formula	space group	system	functional	remark	result	measured
monoclinic Nb$_{4}$VCrC$_{2}$N$_{4}$	Cm, No. 8	-3% (100) biaxial strain	PET-OMAD-S (machine-learned potential)	without LO-TO splitting	highest Γ-point phonon frequency 756 cm⁻¹	-
tetragonal NbNi$_{2}$Al	P4/mmm, No. 123	-	RPA@r²SCAN	-	ΔE$_{f}$ -0.39 eV atom⁻¹	-
hexagonal WMoVC$_{3}$	P$\bar{6}$, No. 174	-	HSE	without LO-TO splitting	highest Γ-point phonon frequency 684 cm⁻¹	-
trigonal CaPtWO$_{6}$	P312, No. 149	-	DFT-LDA	-	single-crystal elastic constant C13 86.97 GPa; single-crystal elastic constant C33 112.3 GPa; single-crystal elastic constant C44 50.09 GPa; Poisson's ratio ν$_{H}$ in the Hill approximation 0.329; longitudinal sound velocity v$_{l}$ (polycrystalline) 4.827 km s⁻¹; transverse acoustic velocity v$_{T}$ in polycrystalline form 2.437 km s⁻¹	-
tetragonal AgIn$_{3}$P$_{2}$Se$_{2}$	P$\bar{4}$m2, No. 115	-	PET-OMAD-S (machine-learned potential)	without LO-TO splitting	highest Γ-point phonon frequency 318 cm⁻¹	-
zinc metagermanate ilmenite	-	+3% (11$\bar{2}$0) biaxial strain, out-of-plane dimension fixed	r²SCAN+D3(BJ)	-	average ε$_{∞}$ 4.124; long-wavelength index of refraction (isotropic average) 2.031	-
rhombohedral HgGa$_{2}$Se$_{2}$	R$\bar{3}$m, No. 166	-	PET-OMAD-S (machine-learned potential)	doubtful: it relaxed to a cell whose proportions differ from the given one's by over 8%	single-crystal elastic constant C44 4.51 GPa; Poisson's ratio ν$_{H}$ in the Hill approximation 0.266	-
SrTa2S5O	Cm	+2% uniaxial strain along [001], other dimensions held	GGA-PBEsol	without LO-TO splitting	highest Γ-point phonon frequency 549 cm⁻¹	-
tetragonal BaAl$_{2}$Ge$_{2}$	I4/mmm, No. 139	-	r²SCAN	doubtful: it relaxed to a cell whose proportions differ from the given one's by over 8%	electronic density of states near the Fermi level (within about 0.2 eV) 0.184 states/eV per atom	-
Mn3Rh	Pm-3m	-	HSE	doubtful: a missing or small moment may come from starting with too little spin, or none	average volume per atom 11.1 A^3/atom	-
hexagonal AlTi$_{5}$	P$\bar{6}$m2, No. 187	under 10 GPa pressure	LAK	-	electronic density of states near the Fermi level (within about 0.2 eV) 0.734 states/eV per atom	-
tetragonal MnFe$_{2}$CuN	P4/mmm, No. 123	-	PBEsol+SOC	-	electronic density of states near the Fermi level (within about 0.2 eV) 0.978 states/eV per atom; maximum local spin moment 3.096 μ_B; maximum on-site orbital magnetic moment (absolute value) 0.046 μ_B	-
SnO2	C2/m	-	GLLB-SC	-	calculated direct band gap 4.285 eV	SnO2 (P42/mnm): band gap 3.5 eV (approximate)
GeTe3	P4/mmm	-	r²SCAN	-	ΔE$_{f}$ 0.10 eV atom⁻¹	-
YCrF6	R-3	-4.5% biaxial strain in the (0001) plane, other dimensions held	PBE0	-	maximum local spin moment 2.574 μ_B; ΔE vs. the undeformed cell 5.197 meV/atom; avg. in-plane stress (+ = tension) -0.976 GPa	-
TaNb2Mo3Al2	C2	-	N12	-	ΔE$_{f}$ -0.28 eV atom⁻¹	-
Cu2Sb	Fm-3m	-	r²SCAN	-	calculated band gap 0.00 eV	Cu2Sb (P4/nmm): band gap 0 eV (a metal, no gap)
CsNa2LaI6	R3	-	SCAN+rVV10	doubtful	hole effective mass (harmonic mean over directions) 1.609 m_0	-
tetragonal Mg$_{2}$ZnNi	P4/mmm, No. 123	-	DFT-LDA	doubtful	⟨v$_{F}$⟩ 8.071 10⁵ m/s	-
Fe2Co4AlGaC2	I4/mmm	-	GGA-PBEsol	-	ΔE$_{f}$ -0.22 eV atom⁻¹	-
orthorhombic Ti$_{2}$RuSi$_{2}$	Immm, No. 71	+0.8% (001) biaxial strain	r²SCAN+SOC	-	average volume per atom 14.8 A^3/atom	-
rhombohedral tin diselenide	R$\bar{3}$m, No. 166	-	rVV10	-	electronic density of states near the Fermi level (within about 0.2 eV) 0.295 states/eV per atom; ⟨v$_{F}$⟩ 2.655 10⁵ m/s; E − E_1T 13.33 meV/atom	-
monoclinic Ni$_{9}$Cu$_{2}$Ag	C2/m, No. 12	-	MACE-MPA-0 (machine-learned potential)	-	Voigt–Reuss–Hill shear modulus 73.77 GPa; VRH Young's modulus 194.9 GPa; maximum zone-centre vibrational frequency of the computational cell 274.0 cm⁻¹; energy of mixing ΔE$_{mix}$ (reference states: Ni$_{3}$Cu and Ni$_{3}$Ag, both in space group R$\bar{3}$m) 4.293 meV/atom; Poisson's ratio ν$_{H}$ in the Hill approximation 0.321; longitudinal sound velocity v$_{l}$ (polycrystalline) 5.569 km s⁻¹	-
tetragonal Ca$_{8}$AgAu$_{3}$	P422, No. 89	-	r²SCAN	-	ΔE$_{f}$ -0.51 eV atom⁻¹	-